WCa3O6 (No. 14) / r2SCANh / volume: 12.8 Å³/atom; vs lab value: volume = 12.91 Å³/atom (diffraction)
Cu3Fe4AuO8 (R-3m) / PBE0 / largest atomic moment: 4.06 μB / magnetisation: 1.25 T
ZrRu2Ge (No. 225) / DFT (r2SCAN) / shear modulus: 106 GPa / Young's modulus: 275 GPa
Rh3CrO6 (No. 146) / DFT (r2SCAN) (remark: the magnetic order is undecided) / largest atomic moment: 2.37 μB / magnetisation: 0.34 T / lead of parallel spins over the best other order: 0.0 meV per magnetic atom
MnMgRb2F6 (No. 225) / r2SCAN+U / formation energy: -3.30 eV/atom
Sc2Se3 (No. 166) / DFT (r2SCAN) / net magnetic moment: 0.00 μB/atom
KBa6Ag3Te14 (P63/mcm), (10-12) surface / r2SCAN+rVV10 / surface energy: 0.50 J/m2
CoV2Se4 (C2/m) / DFT (r2SCAN) / shear modulus: 44 GPa / Young's modulus: 109 GPa
gaudefroyite (Ca4Mn3O15B3C) / r2SCAN+U / largest atomic moment: 3.31 μB / magnetisation: 0.49 T / lead of parallel spins over the best other order: 1 meV per magnetic atom
AuK4I3 (No. 65) / r2SCAN+rVV10 / volume: 41.3 Å³/atom
NiMg3Si2O8 (No. 166), temperature: 300 / Boltzmann equation in r2SCAN+U / mean width of the phonons, as a share of their frequency, at 300 K by the Boltzmann equation in r2SCAN+U: 0.82 % / share of the lattice thermal conductivity that is tunnelling between modes at 300 K by the Boltzmann equation in r2SCAN+U: 2.10 %
PbLi2TeO6 (No. 146) / r2SCAN+rVV10 / bulk modulus: 122 GPa
TaMg2LaN4 (No. 121) / DFT (r2SCAN) / net magnetic moment: 0.00 μB/atom
TiHfMg2O6 (No. 146) / r2SCAN with the gap of HSE06, with independent particles / highest principal long-wave refractive index: 2.01 / energy of the single oscillator that stands for its dispersion: 9.3 eV
AcHO (No. 216), (211) surface / DFT (r2SCAN) / surface energy: 0.96 J/m2
V2TiCr2O10 (No. 6) / r2SCAN+U / volume: 11.2 Å³/atom